Calculated properties

Task: estimate the DFT (PBEsol) result for GaAlPAs in P3m1, #156 (+1% biaxial strain in the (0001) plane, other dimensions held) (remark: doubtful).
Answer: average high-frequency dielectric constant 10.64 and long-wavelength refractive index n$_∞$ averaged over polarisation directions 3.262

Q: What does DFT (PBE) give for YSc2In2N5 in Immm (+1.6% biaxial strain in the (001) plane) (remark: doubtful)?
A: The average high-frequency dielectric constant is 10.47 and the long-wavelength refractive index n$_∞$ averaged over polarisation directions is 3.236.

Task: estimate the DFT (PBE) result for AgAlTe2 in I-42d (+1.6% biaxial strain in the (001) plane, other dimensions held) (remark: doubtful).
Answer: average high-frequency dielectric constant 8.894 and long-wavelength refractive index n$_∞$ averaged over polarisation directions 2.982

Q: What does DFT (r2SCAN) give for KInF4 in I-4m2?
A: The average high-frequency dielectric constant is 2.029.

Q: What does DFT (PBEsol) give for LiBiO3 in R3c (remark: doubtful)?
A: The average high-frequency dielectric constant is 6.779 and the long-wavelength refractive index n$_∞$ averaged over polarisation directions is 2.604.

Q: What does DFT-LDA give for AlBN2 in P-6m2?
A: The average high-frequency dielectric constant is 4.511.

Task: estimate the DFT (PBEsol) result for Tl$_2$AuCuO$_2$ in C2/m, #12 (remark: doubtful).
Answer: average high-frequency dielectric constant 8.568 and long-wavelength refractive index n$_∞$ averaged over polarisation directions 2.927

Q: What does DFT (r2SCAN) give for YScInN$_3$ in P3m1, #156 (+1.5% biaxial strain in the (0001) plane)?
A: The average high-frequency dielectric constant is 8.380.

Q: What does DFT (PBE) give for Ga2AlAs3 in I-4m2 (remark: doubtful)?
A: The average high-frequency dielectric constant is 13.72.

Q: What does r2SCAN+D3(BJ) give for WMoSe$_2$Te$_2$ in P$\bar{6}$m2, #187 (-2.25% biaxial strain in the (0001) plane) (remark: doubtful)?
A: The average high-frequency dielectric constant is 14.58.

Task: estimate the DFT (PBEsol) result for cubic strontium titanate (at 4 GPa).
Answer: average high-frequency dielectric constant 6.344
Experimentally, SrTiO3 (Pm-3m) at ambient pressure has an electronic permittivity of 6.1 (from refractive index squared).

Q: What does DFT (PBEsol) give for zirconium silicate in I$\bar{4}$m2, #119?
A: The average high-frequency dielectric constant is 4.152.
In experiments on ZrSiO4 (phase not stated), the electronic permittivity is 3.8 (refractive index squared).

Task: estimate the PBE+D3(BJ) result for SbNbC$_2$ in R3m, #160 (remark: doubtful).
Answer: average high-frequency dielectric constant 14.44 and long-wavelength refractive index n$_∞$ averaged over polarisation directions 3.800

Task: estimate the DFT (PBE) result for hexagonal gallium phosphide (+1.2% uniaxial strain along [11-20]) (remark: doubtful).
Answer: average high-frequency dielectric constant 10.38
In experiments on unstrained GaP (cubic, F-43m), the electronic permittivity is 8.8.

Q: What does DFT (PBE) give for Al3InAs4 in P-43m (-0.5% uniaxial strain along [110]) (remark: doubtful)?
A: The average high-frequency dielectric constant is 10.78 and the long-wavelength refractive index n$_∞$ averaged over polarisation directions is 3.283.

Task: estimate the DFT (PBEsol) result for Sn$_3$PtS$_7$Se in R3m, #160 (+1% uniaxial strain along [0001], other dimensions held) (remark: doubtful).
Answer: average high-frequency dielectric constant 8.243 and long-wavelength refractive index n$_∞$ averaged over polarisation directions 2.871

Task: estimate the DFT (r2SCAN) result for stannous fluoride in P4$_1$2$_1$2, #92 (-1% biaxial strain in the (110) plane).
Answer: average high-frequency dielectric constant 3.127 and long-wavelength refractive index n$_∞$ averaged over polarisation directions 1.768

Q: What does DFT (r2SCAN) give for Sr$_2$F$_3$Cl in R3m, #160?
A: The average high-frequency dielectric constant is 2.319, the long-wavelength refractive index n$_∞$ averaged over polarisation directions is 1.523 and the birefringence n$_∥$ − n$_⊥$ relative to the optic axis is -0.007.

Q: What does DFT (PBEsol) give for cubic boron arsenide in F$\bar{4}$3m, #216?
A: The average high-frequency dielectric constant is 9.867, the long-wavelength refractive index n$_∞$ averaged over polarisation directions is 3.141 and the birefringence n$_∥$ − n$_⊥$ relative to the optic axis is 0.000.
Measurements on it find a refractive index of 3.29 (zincblende, 298 K).

Task: estimate the DFT (PBEsol) result for AgCu$_3$O$_2$ in R$\bar{3}$m, #166 (remark: doubtful).
Answer: average high-frequency dielectric constant 9.499 and long-wavelength refractive index n$_∞$ averaged over polarisation directions 3.082

Task: estimate the DFT (PBE) result for aluminum nitride (+0.8% uniaxial strain along [11-20]).
Answer: average high-frequency dielectric constant 4.530
As measured, unstrained AlN (P63mc) has an electronic permittivity of 4.6.

Task: estimate the DFT (PBEsol) result for rutile-type calcium bromide in P4$_2$/mnm, #136 (+2% uniaxial strain along [110]).
Answer: average high-frequency dielectric constant 3.223 and long-wavelength refractive index n$_∞$ averaged over polarisation directions 1.795

Q: What does DFT (PBE) give for Cs$_2$PdC$_2$ in P$\bar{3}$m1, #164?
A: The average high-frequency dielectric constant is 5.332 and the long-wavelength refractive index n$_∞$ averaged over polarisation directions is 2.309.

Task: estimate the DFT (PBEsol) result for SrCaAsI in Pmm2, #25 (on the lattice of SrCaPI) (remark: doubtful).
Answer: average high-frequency dielectric constant 5.138 and long-wavelength refractive index n$_∞$ averaged over polarisation directions 2.267

Task: estimate the DFT (PBEsol) result for Al4PAs2Sb in I-42m (remark: doubtful).
Answer: average high-frequency dielectric constant 10.08 and long-wavelength refractive index n$_∞$ averaged over polarisation directions 3.175

Q: What does AM05 give for rock-salt sodium bromide?
A: The average high-frequency dielectric constant is 2.837, the long-wavelength refractive index n$_∞$ averaged over polarisation directions is 1.685 and the birefringence n$_∥$ − n$_⊥$ relative to the optic axis is 0.000.
Experiment gives it an electronic permittivity of 2.62 (NaCl structure, square of refractive index) and a refractive index of 1.641 (NaCl type, at 589 nm, 291 K).

Q: What does PW91 give for strontium hydride fluoride in F$\bar{4}$3m, #216 (on the lattice of BaHF)?
A: The average high-frequency dielectric constant is 2.623, the long-wavelength refractive index n$_∞$ averaged over polarisation directions is 1.619 and the birefringence n$_∥$ − n$_⊥$ relative to the optic axis is 0.000.

Task: estimate the DFT-LDA result for SrO2 in I4/mmm.
Answer: average high-frequency dielectric constant 3.364, long-wavelength refractive index n$_∞$ averaged over polarisation directions 1.834 and birefringence n$_∥$ − n$_⊥$ relative to the optic axis 0.076

Q: What does DFT (PBE) give for AuAlMo2O8 in P2 (remark: doubtful)?
A: The average high-frequency dielectric constant is 13.17.

Task: estimate the DFT (PBEsol) result for ordered Cd$_{0.5}$Zn$_{0.5}$S in P6$_3$mc, #186 (-1% biaxial strain in the (10-10) plane) (remark: doubtful).
Answer: average high-frequency dielectric constant 6.219 and long-wavelength refractive index n$_∞$ averaged over polarisation directions 2.494

Task: estimate the RPBE result for cristobalite-like boron phosphate.
Answer: average high-frequency dielectric constant 2.578, long-wavelength refractive index n$_∞$ averaged over polarisation directions 1.605 and birefringence n$_∥$ − n$_⊥$ relative to the optic axis 0.006
When BPO4 (I-4) is measured, the electronic permittivity is 2.7 (tetragonal I-4, single crystal, in the basal plane, 300 K, FTIR reflectivity), the refractive index is 1.597 (high-cristobalite type, at 589 nm, mean index) and the size of the birefringence is 0.0052 (at 1014 nm).

Task: estimate the RPBE+D3 result for hawleyite (cadmium sulfide) (-3% biaxial strain in the (111) plane) (remark: doubtful).
Answer: average high-frequency dielectric constant 5.957 and long-wavelength refractive index n$_∞$ averaged over polarisation directions 2.441
Experimentally, unstrained CdS (hawleyite, F-43m) has a refractive index of 2.5 (at 589 nm). Experimentally, unstrained CdS (zincblende, F-43m) has an electronic permittivity of 5.27.